Calculated properties

| crystal | symmetry | system | theory | volume per atom [Å3/atom] | observed |
|---|---|---|---|---|---|
| Lu2CCl2 | R-3m | under 2 GPa | r2SCAN+D3(BJ) | 19.3 | - |
| C6H18B3Cl6N3Si3 | R3c | - | DFT (LDA) | 11.7 | volume = 13.68 Å³/atom (diffraction) |
| TiB3 | R-3m | - | DFT (r2SCAN) | 8.5 | - |
| hafnium nitride (HfN) | P63/mmc | uniaxial strain ε = -1.5% along [0001] | PET-OMAD-S (machine-learned potential) | 11.2 | unstrained HfN (Fm-3m): volume = 11.53 Å³/atom (diffraction) |
| C2Cl4N3P | Cmcm | at 0.5 GPa | r2SCAN+D3(BJ) | 18.6 | - |
| Bi4IrCo3Ti4 | P-43m | - | PET-OMat-S (machine-learned potential) | 19.0 | - |
| cubic CaRuO3 | Pm-3m | - | PET-OMat-S (machine-learned potential) | 12.0 | CaRuO3 (Pnma): volume = 11.29 Å³/atom (diffraction) |
| ZnHg2Mg2Se5 | R3m | - | PET-OMat-S (machine-learned potential) | 27.8 | - |
| In3S4 | Fd-3m | +2% biaxial strain in the (001) plane | DFT (PBEsol) | 23.9 | unstrained In3S4 (Fd-3m): volume = 22.02 Å³/atom (diffraction) |
| C3H6O | P21/c | under 6 GPa | rVV10 | 6.5 | C3H6O (P21/c) at ambient pressure: volume = 8.06 Å³/atom (293 K, diffraction) |
| Sc2MgSe2Te2 | C2 | - | DFT (r2SCAN) | 33.5 | - |
| HfPd2In | P4/mmm | - | OFR2 | 17.3 | - |
| InB3N3Sb | P3m1 | - | rev-vdW-DF2 | 10.6 | - |
| CdHg2S2Se | R3m | -2.25% biaxial strain in the (0001) plane | DFT (PBEsol) | 25.8 | - |
| Lu2YFr3S6 | C2/m | under 4 GPa | DFT (PBEsol) | 25.9 | - |
| V5RuGe2 | P-4m2 | - | HSE03 | 13.0 | - |